Calculated properties

At the PBE level, the ScTlSe2(11-20) surface in R-3m (3.9 Å thick film) shows an IP of 5.5 eV.
According to PBE+D3(BJ), TaNbWSe5S in Cm (remark: doubtful: the average over energy may be far from the value at the Fermi level itself, and can even change the other way) has a density of states N(E) averaged over approximately E_F ± 0.4 eV of 0.383 states/eV per atom.
According to optB88-vdW, GaAl3N4 in Pm (remark: doubtful: it includes the strain energy of another functional's geometry) has a formation energy per atom of -1.4 eV atom⁻¹.
At the PBEsol level, PtPdZn2 in Pmmm shows a volume per atom of 14 Å³ per atom.
According to PBE, the ZnHgTe2(11-20) surface in R3m (6.8 Å thick film) has an electron affinity of 4.1 eV.
At the MACE-MPA-0 (machine-learned potential) level, the L21 Ni2MnSn(110) surface (4.2 Å thick film) shows a surface energy of 1.2 J/m^2.
At the PBE0@PBE level, a 2D sheet of Sn2S3Se in Pmc2_1 (1L) shows a theoretical band-gap energy of 2.5 eV.
At the PET-MAD-S 1.6 (machine-learned potential) level, the (10-10) facet of Rb2SnF6 (rubidium hexafluorostannate) in P-3m1 (21.4 Å thick film) shows a surface energy of 0.2 J/m^2.
At the MACE-MPA-0+D3(BJ) (machine-learned potential) level, the (010) facet of Nb2O5 (niobium pentoxide) in Pmmn (19.3 Å thick film) shows a surface energy of 0.9 J/m^2.
At the MS2 level, TiNbO4 in I-4m2 shows a maximum local spin moment of 0.510 μB.
According to PBEsol, the NbMoSi4(100) surface in Cmmm (6.9 Å thick film) (remark: doubtful: it includes the strain energy of another functional's geometry) has a surface energy of 2.3 J/m^2.
According to HSE06, SrMgSe2 in P4/mmm has a theoretical band-gap energy of 1.8 eV.
At the r2SCAN level, Hf2TiVO8 in Pm shows a maximum local spin moment of 0.728 μB.
According to PET-OMat-S (machine-learned potential), Pt5PdSi3 in C2 has a Voigt–Reuss–Hill shear modulus of 48.21 GPa and an E_Hill of 133.4 GPa.
At the LAK level, InAlMgO4 in R3m shows an effective mass of electrons of 0.34 m_0.
At the r2SCAN+rVV10 level, Sn2GeZnO4 in Pm shows an effective mass of electrons of 0.55 m_0.
According to PBEsol, W substituting for Mo in MoN in Amm2 (under -3% of biaxial strain in the (10-10) plane, 6.25% W) has a unit-cell parameter a of 2.741 Å, a cell length b of 2.759 Å, a c lattice constant of 5.037 Å, an average of the 6 shortest interatomic distances from the doping site of 2.116 Å and a relative variation of the volume per atom of 0.056 %.
According to HSE06@PBE, the Zn2SeTe(11-20) surface in R3m (4.2 Å thick film) has a theoretical lowest direct band-gap energy E_dir of 3.206 eV. In experiments on bulk ZnSe0.5Te0.5 (alloy, F-43m), the band gap is 2.12 eV.
According to PBE+D3(BJ), Ta5NbO9Se3 in P31m has a volume per atom of 14 Å³ per atom.
According to CHGNet 0.3.0 (machine-learned potential), rock-salt sodium chloride in Fm-3m has a volume per atom of 23 Å³ per atom. Measurements on it find a volume of 22.19 Å³/atom (diffraction).
At the WC level, a neutral O vacancy (6-fold site) in SrCu2O3 in Cmmm (36-atom cell) shows a density of states N(E) averaged over approximately E_F ± 0.4 eV of 0.337 states/eV per atom.
At the MACE-MPA-0 (machine-learned potential) level, InAl2GaO6 in Cm shows a Voigt–Reuss–Hill shear modulus of 69.61 GPa, an E_Hill of 181.2 GPa, a max. Γ phonon freq. (computed cell) of 769.4 cm⁻¹, an enthalpy of mixing ΔH_mix from the Cm end members InGa3O6 and InAl3O6 of -1.812 meV/atom, a VRH Poisson's ratio of 0.301 and a polycrystalline P-wave velocity of 7.054 km/s.
At the PBEsol level, the (110) facet of Lu2Si2O7 (lutetium pyrosilicate) in C2/m (5.3 Å thick film) shows an IP of 6.4 eV.
According to PBEsol, the (100) facet of HfTiO4 (hafnium titanate) in C2/m (15.1 Å thick film) has a surface energy of 1.1 J/m^2.
At the PBEsol level, ThHf3Pd12 in P-3m1 shows a formation energy per atom of -0.9 eV atom⁻¹.
According to MACE-MPA-0 (machine-learned potential), a neutral vacancy on the niobium sublattice in Li2TaNbO6 in R3 (40-atom supercell, referenced to the pure elements) has a defect formation energy of 13.9 eV.
At the PBEsol level, LiZn in Pm-3m shows a formation energy per atom of -0.1 eV atom⁻¹.
At the PBEsol level, the (11-20) surface of HfZrC2 in P-6m2 (6.7 Å film) shows a work function Φ of 3.6 eV.
At the LDA level, a sulfur dopant on a selenium site in Cu2OSe in C2 (on 1 of 8 sublattice sites) shows a density of states N(E) averaged over approximately E_F ± 0.4 eV of 0.388 states/eV per atom.
According to GFN1-xTB (tight binding), W2SSe3 in Pmn2_1 has a theoretical largest spacing between adjacent energy levels near the Fermi level of 1.456 eV and a theoretical energy gap between occupied and unoccupied states of 1.456 eV.
At the r2SCAN+D3(BJ) level, a neutral sulfur antisite on the germanium site (next to 6 Se) in GeSSe in P-3m1 (supercell of 54 atoms) shows a density of states N(E) averaged over approximately E_F ± 0.4 eV of 0.140 states/eV per atom.
At the PBE level, TaNbWP3 in P3m1 shows a unit-cell parameter a of 3.297 Å and a c lattice constant of 9.868 Å.